Computed values

1. monoclinic AlInN₄Sc₂ [P2/m, monoclinic]: DFT-HSE06 calculated band gap 2.6 eV
2. tetragonal Fe₆MnPt [P4/mmm, tetragonal]: PET-OMat-S (machine-learned potential) lowest optical phonon at the zone centre (negative if imaginary) 119.0 cm⁻¹
3. CdMoO₆Te, sheet: PBE0@PBE calculated band gap 5.4 eV
4. BaHfSi3O9 [P-6c2], -0.8% biaxial strain in the (0001) plane: DFT-PBEsol hole mass (harmonic mean over directions) 2.981 m_e, energy relative to the unstrained cell 1.144 meV/atom, mean in-plane stress, positive in tension -1.392 GPa
5. tetragonal CoPdSi₂W₈ [P422, tetragonal]: SevenNet-0 (machine-learned potential) volume 15 Å³ per atom
6. W2Co21B6 [Fm-3m]: DFT-PBE formation energy -0.2 eV per atom
7. tetragonal AgAlPtRu₂ [I4mm, tetragonal], ε = +4.5% along [110], all other strain components zero: WC calculated band gap 0.0 eV
8. orthorhombic GeO₆Si₂ [C222, orthorhombic], uniaxial [001] strain of +1%: DFT-PBEsol (remark: doubtful) hole mass (harmonic mean over directions) 2.774 m_e
9. trigonal S₃SeW₂ [P3m1, trigonal]: DFT-r2SCAN mean electron effective mass 0.45 electron masses
10. monoclinic Cl₂CoH₄O₂ [C2/m, monoclinic]: DFT-PBEsol largest spin moment on one atom 2.518 μB [experiment: ordered moment = 3.3 μB (for Co)]
11. tetragonal GaInS₂ [P4/mmm, tetragonal]: DFT-PBE density 4.942 g/cm³, mean distance to the nearest neighbour 2.734 Å, lattice constant a 3.909 Å, lattice constant c 5.467 Å, mean distance from the S site to its 6 nearest neighbours 2.754 Å
12. CdPbAsCl [P3m1], on the lattice of CdPbPCl: RPBE density of states within about 0.2 eV of the Fermi level 0.198 states/eV per atom
13. InTe [R3m], on the lattice of InSe: r2SCAN+D3(BJ) calculated smallest direct gap 1.634 eV [experiment: unstrained InTe (I4/mcm): band gap = 0.22 eV (polycrystal, optical absorption)]
14. orthorhombic AlLiSe₂ [Pna2₁, orthorhombic]: WC mean electron effective mass 0.25 electron masses
15. rhombohedral Ag₂S₆TiW [R3, rhombohedral]: MACE-MPA-0 (machine-learned potential) formation energy -0.4 eV per atom
16. monoclinic Cd₂MgTe₅Zn₂ [C2/m, monoclinic]: MACE-MPA-0 (machine-learned potential) (remark: without LO-TO splitting) highest zone-center phonon frequency 176 cm⁻¹